DFT results

[GGA-PBEsol] ScGaAl2O6 [#8]: V/N = 11 Å^3/atom
[GGA-PBEsol] Ti2Co2NiSi4 [#156], (11-20) slab, 3.7 Å film: avg. NN distance rNN = 2.214 Å, geometric slab thickness excluding atomic radii = 2.562 Å, shortest nearest-neighbor distance = 2.150 Å
[HSEsol] MnZnTe2 [#160], neutral Te_Mn defect, 28-atom cell (remark: not the ground state; doubtful: the step to a band edge, which was taken from another method's bands, may not hold here): calculated largest gap near EF = 0.834 eV, calculated energy gap between occupied and unoccupied states = 0.186 eV [measured: undoped MnZnTe2 (alloy, F-43m): optical gap 2.0 eV (UV-vis-NIR absorption edge)]
[GGA-PBEsol] Ga2AsCl [#31], (100) slab, 7.9 Å film: electron affinity χ = 4.1 eV
[GGA-PBEsol] YPtGa [P-62m], (10-10) surface, 12.6 Å film: surface energy per unit area = 1.7 J/m²
[DFT-LDA] VTaO4 [Cmmm], (100) surface, 9.9 Å film: DOS within ~0.2 eV of EF = 0.416 states/eV per atom, spin polarization P close to the Fermi level = 52.00 %, maximum spin magnetic moment on a single atom = 2.119 μB
[HSE06+D3(BJ)-ATM] Ag2ZnSnS4 [Pmn21], Sb substituting for S (site 1 of 3), 1 in 16: calculated largest gap near EF = 0.816 eV, calculated energy gap between occupied and unoccupied states = 0.816 eV, total magnetic moment per cell = 1 μB, maximum spin magnetic moment on a single atom = 0.203 μB
[GGA-PBE] Heusler Co2NiGe [#225]: net spin moment = 0.7 μB per atom
[GGA-PBE] Zr2GeSi3N8 [#12]: V/N = 11 Å^3/atom
[GGA-PBEsol] TaMo3Se8, neutral V_Se defect (site 2 of 4) in a sheet, 36-atom cell, from the pure elements: ΔEf = 2.9 eV
[HSE] Al2BAs3 [#156]: calculated largest gap near EF = 1.183 eV, calculated energy gap between occupied and unoccupied states = 1.183 eV
[SevenNet-l3i5 (machine-learned potential)] HfTi2VO8 [P-1]: GH = 91.57 GPa, Hill Young's modulus EH = 240.8 GPa, maximum phonon frequency at Γ (simulation cell) = 761.1 cm⁻¹, energy relative to the composition-weighted average of Ti3VO8 and Hf3VO8 in their C2/m forms = 7.551 meV atom⁻¹, ν (Hill average) = 0.315, vL (polycrystal) = 7.741 km s⁻¹
[GGA-PBEsol] FeCo2Ni [#123], (110) slab, 3.5 Å film: DOS within ~0.2 eV of EF = 1.313 states/eV per atom, spin polarization P close to the Fermi level = -75.47 %, maximum spin magnetic moment on a single atom = 2.905 μB
[r²SCAN] FeAs4 [#15]: CBM effective mass = 0.49 m_0
[LAK] vacancy-ordered double perovskite Rb2PtI6: calculated largest gap near EF = 0.635 eV, calculated energy gap between occupied and unoccupied states = 0.635 eV [measured: optical gap 1.33 eV (powder)]
[GGA-PBEsol] RuPt [#12]: avg. distance from Ru to its 12 NNs = 2.712 Å, avg. distance from Pt to its 12 NNs = 2.723 Å
[rev-vdW-DF2] CrAsBr [#156], Se_Br defect, 1 in 9: ΔE_sub = 0.7 eV
[GGA-PBEsol] SrCd, (110) slab, about 11 Å thick: DOS within ~0.2 eV of EF = 0.909 states/eV per atom
[PBE0@PBE] α-alane (AlH3), (11-20) slab, 4.5 Å film: calculated Eg = 4.8 eV [measured: bulk AlH3 (R-3c): optical gap 3.72 eV (powder, UV-vis diffuse reflectance absorption edge)]
[GGA-PBEsol] CrNbSe2S2, sheet (remark: doubtful: the cell and its end members may not have kept one structure): mixing enthalpy ΔH_mix with respect to CrNbSe4 and CrNbS4 in the same 2D structure = -0.224 meV atom⁻¹
[GGA-PBEsol] tetragonal BaFe2As2, (101) slab, 3.7 Å film: avg. NN distance rNN = 2.505 Å, geometric slab thickness excluding atomic radii = 2.807 Å, shortest nearest-neighbor distance = 2.308 Å
[GGA-PBE] ZnTe [#216], neutral V_Zn defect, 32-atom cell (remark: doubtful: the moment doesn't fit the electron count, so bands are partly filled on this k-mesh): total magnetic moment per cell = 0.876 μB, maximum spin magnetic moment on a single atom = 0.050 μB
[GGA-PBE] AlN [Fm-3m], (110) surface, 5.7 Å film: electron affinity χ = 3.8 eV [measured: AlN (P63mc): electron affinity 1.9 eV]
[TPSS] BN [#42], 2D sheet, 3 layers: calculated Eg = 4.0 eV [measured: BN (hexagonal, P63/mmc): band gap 5.9 eV (monolayer, 298 K, approximate value)]